First-principles data

crystal & space group & case & method & remark & theoretical bandgap [eV] & experiment \\
\hline
Sr$_6$ZrO$_8$ & Fm$\bar{3}$m, No. 225 & pressure: 8 GPa & r2SCAN meta-GGA & - & 4.37 & - \\
HfSiC$_2$ & Cm, No. 8 & in the unit cell of TiSiC$_2$ & HSE06 hybrid DFT & doubtful: a control may not isolate what it is meant to, or may not be quite as described & 1.32 & - \\
TaAl & P4/nmm, No. 129 & - & HSE06 hybrid DFT & - & 0.00 & TaAl (phase not stated): band gap 0 eV (metallic, no gap) \\
MgCd$_2$Ir$_2$Ag & I4mm, No. 107 & - & rev-vdW-DF2 & - & 0.00 & - \\
ScCoIr$_2$B$_2$ & Cccm, No. 66 & ε$_{biax}$ = +2% in the (010) plane, all other strains zero & HSE03 & - & 0.00 & - \\
Zr$_4$N & Pm$\bar{3}$m, No. 221 & - & MVS & - & 0.00 & - \\
GaAl$_6$P$_6$As & R3m, No. 160 & - & revPBE0 & - & 2.77 & - \\
IrAgCuAl & F-43m & - & DFT-LDA & - & 0.00 & - \\
TaWCo$_4$ & Cmmm, No. 65 & in the unit cell of TaWMo$_4$ & DFT (PBEsol) & - & 0.00 & - \\
TaW$_2$N$_3$ & P31m, No. 157 & - & rev-vdW-DF2 & - & 0.00 & - \\
TiRhAs & F-43m & +2% uniaxial strain along [111] & B1WC & - & 1.70 & - \\
NbTiSi & I4/mmm, No. 139 & in the unit cell of ZrTiSi & HSE06 hybrid DFT & - & 0.00 & - \\
CrCuTe$_4$ & P2/m, No. 10 & in the unit cell of CrAuTe$_4$ & PBEsol+DMFT & - & 0.00 & - \\
CuNb2S5O & P1 & +3% uniaxial strain along [010] & r2SCAN+rVV10 & - & 0.00 & - \\
2H-barium nickel trioxide & - & +1.5% biaxial strain in (10$\bar{1}$0), no Poisson relaxation & r2SCAN meta-GGA & - & 1.65 & - \\
Ag$_2$In & Cm, No. 8 & - & HSEsol & - & 0.00 & - \\
Cs$_2$MoOF$_5$ & I4mm, No. 107 & - & optB88-vdW & - & 1.07 & - \\
NiS$_2$ & Pa$\bar{3}$, No. 205 & in the unit cell of AgS$_2$ & HSE06 hybrid DFT & - & 1.55 & unstrained NiS2 (vaesite, Pa-3): band gap 0.27 eV (300 K, approximate value) \\
Ca$_3$As$_2$P & P$\bar{6}$2m, No. 189 & -1.5% strain applied along the [0001] axis & HSE06 hybrid DFT & - & 0.56 & - \\
CsRb$_2$InBr$_3$Cl & Pm, No. 6 & ε$_{biax}$ = +1.6% in the (001) plane, all other strains zero & HSE06 hybrid DFT & - & 4.12 & - \\
MgS & P63/mmc & on the lattice of MgSe & r2SCAN0 & - & 4.71 & - \\
RbYS$_2$ & P6$_3$/mmc, No. 194 & under biaxial strain of +1.5% in the (10$\bar{1}$0) plane & GLLB-SC & - & 4.60 & RbYS2 (R-3m): band gap 4.04 eV (doped, band edge in photoluminescence excitation) \\
MgSnAs$_2$ & Pna2$_1$, No. 33 & in the unit cell of MgGeAs$_2$ & DFT-LDA & - & 1.05 & - \\
SrTaO$_3$ & Imma, No. 74 & - & HSE06 hybrid DFT & - & 0.00 & - \\
Al$_7$P$_5$As$_2$ & R3m, No. 160 & - & HSE03 & - & 1.74 & - \\
Hf5ZrC2 & C2/m & - & optB88-vdW & - & 0.00 & - \\
K2SrSnS4 & I-42m & - & QSGW & - & 4.62 & - \\
RaPdBr$_6$ & R$\bar{3}$m, No. 166 & - & HSE06 hybrid DFT & - & 1.20 & - \\
Co$_2$RhNi$_3$Sc$_6$ & Immm, No. 71 & - & HSE06 hybrid DFT & - & 0.00 & - \\
KInO$_2$ & R$\bar{3}$m, No. 166 & in the unit cell of KLuO$_2$ & HSE06 hybrid DFT & - & 3.32 & - \\
HfSiO4 & I41/amd & -1% biaxial strain in the (100) plane & r2SCAN meta-GGA & - & 6.08 & unstrained HfSiO4 (amorphous): band gap 6.0 eV \\
ordered Mg$_{0.5}$Hg$_{0.5}$Se & I$\bar{4}$2d, No. 122 & +2% strain applied along the [001] axis & DD-r2SCANH & - & 1.99 & - \\